Calculated properties

crystal & space group & case & experimental value & functional & average volume per atom [A^3/atom] \\
\hline
VSrNO$_{2}$ & P4mm, no. 99 & - & - & HSE & 12.6 \\
BeZn3Se2Te2 & Pmm2 & at 3 GPa & - & r²SCAN & 23.0 \\
magnesium zinc oxide MgZn$_{4}$O$_{5}$ & R$\bar{3}$m, no. 166 & - & - & r²SCAN & 9.6 \\
4H-Ag & P63/mmc & -2% biaxial strain in the (0001) plane & unstrained Ag (P63/mmc): volume 18.04 Å³/atom (diffraction) & HSE & 17.3 \\
RhPt intermetallic & I4$_{1}$/amd, no. 141 & - & - & vdW-DF & 15.5 \\
manganese mercury telluride Mn$_{3}$HgTe$_{4}$ & P1, no. 1 & +3% uniaxial strain parallel to [010] & - & GGA-PBEsol & 30.4 \\
Zn$_{2}$MgAsClI$_{2}$ & Pm, no. 6 & - & - & vdW-DF-C09 & 28.5 \\
Mg$_{2}$Sr$_{2}$SiGe & P4mm, no. 99 & - & - & GGA-PBEsol & 25.4 \\